HfZrS2Te2, sheet / DFT-PBEsol / vacuum work function 5.0 eV
N2OTi2Zr in I4mm, tetragonal, (110) slab, 4.4 Å thick film / DFT-r2SCAN / surface formation energy 1.3 J/m2
GeNiPdSi in Pmm2, orthorhombic, (110) slab, 4.6 Å thick film / DFT-r2SCAN / vacuum work function 4.7 eV
GaInN12Sc10 in C2/m, monoclinic / DFT-HSE06 (remark: doubtful: it includes the strain energy of another functional's geometry) / energy of mixing ΔE_mix (reference states: Sc5InN6 and Sc5GaN6, both in space group P2/m) 2.863 meV atom⁻¹
GaIn4Sb5 in I-4m2, tetragonal, (100) slab, 7.0 Å thick film / optB88-vdW (remark: doubtful: it includes the strain energy of another functional's geometry) / surface formation energy 0.5 J/m2
Al2AsP in Pmc21, orthorhombic, (010) slab, 20.4 Å thick film / DFT-PBE (remark: doubtful: it includes the strain energy of another functional's geometry) / surface formation energy 0.7 J/m2
C3Nb2Ta2 in R3m, rhombohedral, Mo at the Nb position (Mo_{Nb}) (3-fold site), 1 out of 8 / DFT-PBEsol / average DOS within approximately ±0.4 eV of the Fermi level 0.397 states/eV per atom
alpha-cristobalite O2Si, (001) slab, 7.0 Å thick film / HSE06@PBE / calculated Eg 5.5 eV [expt.: bulk O2Si (α-quartz, P3121): band gap 8.9 eV]
AgCo in P-6m2, hexagonal, (11-20) slab, 5.4 Å thick film / DFT-PBE / average nearest-neighbor distance 2.438 angstrom / vertical distance between the film's topmost and bottommost nuclei 4.359 angstrom / minimum atomic pair distance r_min 2.212 angstrom
fcc Ag, (001) slab, 6.1 Å thick film / SCC-DFTB (tight binding) / surface formation energy 1.3 J/m2 [expt.: Ag (Fm-3m): mean surface energy 1.14 J/m² (crystal-vapor)]
AgNi3Zn4 in Cmmm, orthorhombic, (010) slab, 6.0 Å thick film / DFT-PBE / average DOS within approximately ±0.2 eV of the Fermi level 0.526 states/eV per atom
AsLiMn in P4/nmm, tetragonal, (100) slab, 9.6 Å thick film / DFT-r2SCAN (remark: not the ground state) / total magnetic moment per atom 1.1 μB per atom
HSi4, nanosheet, outermost H replaced by Br / DFT-PBEsol / VBM depth below vacuum 5.0 eV
L10 AuCu in P4/mmm, tetragonal, Ag at the Cu position (Ag_{Cu}), 1 out of 16 / DFT-PBE / substitutional energy 0.2 eV
F2H4N2Sn in C2/m, monoclinic / r²SCAN+D3(BJ) / me* 0.41 m0
Al2GaInSe3Te in Cm, monoclinic, nanosheet, 4-layer / DFT (LDA) / calculated Eg 0.9 eV
SrCaCd4Sb4 in C2/m, (010) surface, 9.4 Å film / DFT-PBEsol / surface formation energy 0.5 J/m2
LiS4Ti2 in Fd-3m, cubic / DFT-PBE (remark: doubtful) / average DOS within approximately ±0.4 eV of the Fermi level 0.489 states/eV per atom
Mg3O4Zn in Pm-3m, cubic, neutral Mg vacancy (V_{Mg}), 32-site supercell, all Δμ = 0 relative to the elemental phases / DFT-r2SCAN (remark: doubtful: it includes the strain energy of another functional's geometry) / E_f 8.2 eV
TaW in Cmmm, (010) surface, 13.9 Å film / RPBE / average DOS within approximately ±0.2 eV of the Fermi level 0.863 states/eV per atom
HgTe2Zn in R3m, rhombohedral / PBE+D3(BJ) (remark: doubtful: it includes the strain energy of another functional's geometry) / ΔHf -0.2 eV per atom
Co3Ni4Pd8Pt in R3m, rhombohedral / DFT-PBEsol / near-EF spin polarization -54.05 % / largest local spin magnetic moment μ_spin 1.995 μ_B
Be3Ga in P-6m2, neutral Ga vacancy, 48-atom cell, Be-rich / DFT-PBE (remark: doubtful: it includes the strain energy of another functional's geometry) / E_f -0.6 eV
C2HfTa in P4/mmm, tetragonal / DFT-PBEsol / average DOS within approximately ±0.2 eV of the Fermi level 0.267 states/eV per atom / average Fermi velocity 8.044 10⁵ m/s
CaN2SrZn in Cmcm, orthorhombic / optB88-vdW / me* 0.34 m0
LiSbTe2 in P-3m1 / optB88-vdW / calculated direct band gap 0.737 eV
AlB2-type B2Hf in P6/mmm, hexagonal, (11-20) slab, 7.8 Å thick film / vdW-DF / average DOS within approximately ±0.2 eV of the Fermi level 0.451 states/eV per atom
HfZr2TiO8 in I-4, Lu substituting for Zr (8-fold site), 25% Lu / DFT-PBEsol (remark: doubtful: the moment doesn't fit the electron count, so bands are partly filled on this k-mesh) / calculated largest Eg near the Fermi energy 3.456 eV / calculated electronic gap between occupied and empty levels 0.000 eV
PdPtTe4 in P21/c, monoclinic, (010) slab, 9.9 Å thick film / PW91 / vacuum work function 4.5 eV
AlAs2Br2Nb in Pm, monoclinic / PET-MAD-S 1.6+D3(BJ) (machine-learned potential) / ΔHf -0.6 eV per atom
3R-CuLaO2 / DFT-r2SCAN / lattice constant a 3.845 angstrom / c-axis length 16.95 angstrom / ρ 5.383 g/cm^3 / average nearest-neighbor distance 1.964 angstrom / minimum atomic pair distance r_min 1.804 angstrom [expt.: a = 3.83, c = 17.1 Å (diffraction)]
Ge4Si2Ta3 in C2, monoclinic, (001) slab, 13.4 Å thick film / DFT-PBEsol (remark: doubtful) / average DOS within approximately ±0.2 eV of the Fermi level 0.613 states/eV per atom